| Crystal | Space group | System | Method | Remark | Result | experiment |
|---|---|---|---|---|---|---|
| CsRb3Au2Bi2 intermetallic | Pm | - | r²SCAN+D3(BJ)-ATM | - | electron effective mass 0.24 m_e | - |
| BaAg5 intermetallic | F-43m | - | DFT-LDA | - | density of states within about 0.2 eV of the Fermi level 0.599 states/eV per atom | - |
| Zr3C2P | P6_3/mmc | - | DFT (PBEsol) | without LO-TO splitting | highest zone-center phonon 585 cm-1 | - |
| zinc lead fluoride (ZnPbF6) | R-3 | - | SOGGA | - | lowest optical phonon at the zone centre (negative if imaginary) 111.8 cm⁻¹ | - |
| 3R-NbSe2 | - | under biaxial strain of -0.5% in the (0001) plane | r²SCAN+D3(BJ) | - | lowest optical phonon at the zone centre (negative if imaginary) 135.4 cm⁻¹ | - |
| LuTlS2 | R-3m | on the lattice of LaTlS2 | r2SCAN meta-GGA | - | calculated smallest direct gap 2.167 eV | - |
| Y2Mn2CoRuGe4 | C222 | - | r2SCAN meta-GGA | - | formation energy -0.6 eV/atom | - |
| K2PtSe2 | Immm | +0.75% shear strain between [100] and [010] | DFT-LDA | - | calculated band gap 0.8 eV | - |
| CsBaSbBr6 | P312 | - | r2SCAN meta-GGA | doubtful | hole mass (harmonic mean over directions) 3.366 m_e | - |
| platinum cobalt nickel silicide (PtCoNi2Si2) | P4mm | - | PET-OMat-S (machine-learned potential) | without LO-TO splitting | highest zone-center phonon 480 cm-1 | - |
| MgZn3S3Se | Amm2 | - | SevenNet-l3i5 (machine-learned potential) | - | volume 22 Å³/atom | - |
| SrAu2CuSn | I-4m2 | - | r²SCAN+SOC | - | density of states within about 0.2 eV of the Fermi level 0.383 states/eV per atom | - |
| SrAs2O6 | C2/m | - | DFT (PBEsol) | - | calculated band gap 2.2 eV | - |
| BeCdGeS2O2 | C2 | - | MS0 | - | hole mass (harmonic mean over directions) 0.750 m_e | - |
| niobium titanium carbide (NbTiC) | P4/nmm | - | r2SCAN meta-GGA | doubtful | Drude plasma energy (along c) 1.742 eV; resistivity times mean free path, ρλ (along c) 71.58 10⁻¹⁶ Ω m² | - |
| Ba2SeF2 | I4/mmm | - | DFT (PBEsol) | - | bulk modulus 47 GPa | - |
| In3Al2PSb4 | R3m | - | r2SCAN meta-GGA | without LO-TO splitting | highest zone-center phonon 415 cm-1 | - |
| GdPd2In intermetallic | Immm | - | MVS | - | magnetic moment 1.8 μB/atom | - |
| Mo8FeW | P-1 | - | DFT (PBEsol) | not the ground state | bulk modulus 271 GPa | - |
| platinum silicide (Pt2Si) | Fm-3m | - | DFT (PBEsol) | - | volume 15 Å³/atom | Pt2Si (I4/mmm): volume 15.49 Å³/atom (diffraction) |
| tin zirconium fluoride (Sn2ZrF8) | C2/m | under biaxial strain of -2.4% in the (001) plane | DFT-LDA | - | calculated band gap 3.6 eV | - |
| GeVCSn | Cc | at 5 GPa | PET-OMAD-S (machine-learned potential) | - | volume 14 Å³/atom | - |
| InGa3PSb3 | P3m1 | on the lattice of InGa3PAs3 | r2SCAN meta-GGA | - | mean distance to the nearest neighbour 2.448 Å; mean distance from the Sb site to its 4 nearest neighbours 2.521 Å | - |
| ruthenium tungsten oxide (RuWO5) | Amm2 | - | HSE06 hybrid DFT | - | formation energy -1.5 eV/atom | - |
| Rh2PtCu2Al3 intermetallic | Cmm2 | - | r2SCAN meta-GGA | - | volume 13 Å³/atom | - |
| Cd7S3SeTe3 | R3m | - | Stillinger-Weber (force field) | - | volume 29 Å³/atom | - |
| Na2InAsIBr5 | P1 | - | r2SCAN meta-GGA | - | lowest optical phonon at the zone centre (negative if imaginary) 20.69 cm⁻¹; mean electronic relative permittivity 5.288; long-wavelength refractive index (mean over directions) 2.300 | - |
| IrCuAl2 intermetallic | P-6m2 | - | r²SCAN+rVV10 | - | formation energy -0.4 eV/atom | - |
| AgAl2O3I | Cm | - | DFT (PBEsol) | - | lowest optical phonon at the zone centre (negative if imaginary) 39.61 cm⁻¹ | - |
| chalcopyrite LiInSe2 | I-42d | - | r²SCAN+D4 | - | volume 26 Å³/atom | - |
| tantalum tungsten rhenium phosphide (TaW2ReP4) | P-6m2 | - | WC | - | density of states within about 0.2 eV of the Fermi level 0.469 states/eV per atom | - |
| cesium potassium bismuth oxide (CsK2BiO4) | I-42m | 5 GPa | r²SCAN+D3(BJ)-ATM+SOC | - | volume 20 Å³/atom | - |